Computed values

- tetragonal rutile tin dioxide, uniaxial [001] strain of +3%, laterally clamped: DFT-LDA frequency of the lowest Γ-point optical mode (negative values denote imaginary frequencies) 85.74 cm-1
- Ni3PtGe4 in Pm, No. 6, biaxial ε∥ = +4.5%, (001) plane: DFT (PBE) V/N 15.1 Å^3/atom
- TiO2 (titanium dioxide) in P3121, No. 152, biaxial ε∥ = +3.6%, (0001) plane: MACE-MPA-0 (machine-learned potential) V/N 20.5 Å^3/atom [expt.: unstrained TiO2 (P42/mnm): volume = 10.41 Å³/atom (diffraction)]
- Ni3Fe2Mn in Pmmm, No. 47: DFT (PBEsol) average DOS within approximately ±0.2 eV of the Fermi level 1.069 states/eV per atom, spin polarisation of the electronic states near the Fermi level 29.67 %, largest on-site spin moment 2.417 μB
- ZrSe2 (zirconium diselenide), two-dimensional (2D) nanosheet: HSEsol electron affinity (EA) 5.03 eV
- Nb2CN in Cmmm: DFT (PBE) calculated bandgap energy 0.00 eV
- gamma-TiCu in P4/nmm, at 20 GPa: EAM (force field) V/N 12.9 Å^3/atom [expt.: TiCu (P4/nmm) at ambient pressure: volume = 14.22 Å³/atom (diffraction)]
- Cd2SiGeO6 in R-3: PET-OMat-S (machine-learned potential) G_Hill 95.85 GPa, Young's modulus E in the Hill approximation 247.4 GPa
- PtCo3Fe4 in P4/mmm, No. 123: EAM (force field) frequency of the lowest Γ-point optical mode (negative values denote imaginary frequencies) 82.36 cm-1
- Zr2CO in R-3m, No. 166: MACE-MPA-0 (machine-learned potential) V/N 12.7 Å^3/atom
- Ni2BiLi3O6 in C2/m, No. 12: PBE+U formation enthalpy -1.71 eV/atom
- NiCo4Hf5 in P4/mmm, No. 123, biaxial ε∥ = +3%, (001) plane: DFT (PBE) average DOS within approximately ±0.2 eV of the Fermi level 1.062 states/eV per atom, spin polarisation of the electronic states near the Fermi level -12.97 %, largest on-site spin moment 0.725 μB
- PtIrGeSi in Pm, No. 6: DFT (PBE) length of lattice vector a 5.569 angstrom, lattice constant b 3.637 angstrom, lattice parameter c 6.173 angstrom, crystallographic density Dx 12.96 g/cm³, average nearest-neighbor distance ⟨dNN⟩ 2.455 angstrom, β (conventional cell) 90.25 degrees
- Cu2InAlS4 in I-4, -1% biaxial strain in the (001) plane: DFT (PBE) E_strained − E_unstrained 1.082 meV atom⁻¹, mean biaxial stress (tension positive) -0.799 GPa
- In2Sc3N5 in R-3m, No. 166, biaxial ε∥ = -1.5%, (0001) plane: DFT (PBE) V/N 11.8 Å^3/atom
- HfZrS2TeSe in Pm, -1.2% biaxial strain in the (001) plane: CHGNet 0.3.0+D3(BJ) (machine-learned potential) V/N 24.0 Å^3/atom
- NbBiNa2O6 in R3, No. 146: DFT (PBEsol) elastic stiffness constant C33 181.5 GPa, elastic stiffness constant C44 66.51 GPa, VRH Poisson's ratio 0.274, longitudinal acoustic velocity (polycrystalline average) 6.037 km/s, polycrystalline shear wave velocity 3.367 km/s, Debye temperature derived from elastic moduli 481.1 K
- Zn3CdTe4 in P-43m, No. 215: DFT-LDA (remark: doubtful: it includes the strain energy of another functional's geometry) formation enthalpy -0.36 eV/atom
- ReSnW2S8 in P3m1, No. 156: rVV10 V/N 19.7 Å^3/atom
- MoHf4W3Si8 in Pm, No. 6: DFT (PBEsol) crystallographic density Dx 10.67 g/cm³, average nearest-neighbor distance ⟨dNN⟩ 2.518 angstrom, length of lattice vector a 6.282 angstrom, lattice constant b 3.963 angstrom, lattice parameter c 9.915 angstrom, β (conventional cell) 90.31 degrees
- Al2PSb in R3m, No. 160, at 6 GPa: PET-OMat-S (machine-learned potential) V/N 23.2 Å^3/atom
- SnSi7 in P-43m, No. 215: DFT (PBE) V/N 22.1 Å^3/atom
- LuLaK2Te4 in C2/m, No. 12: DFT (PBEsol) V/N 35.4 Å^3/atom
- FeCrO3 in R-3, No. 148: PBE+U length of lattice vector a 5.097 angstrom, lattice parameter c 13.81 angstrom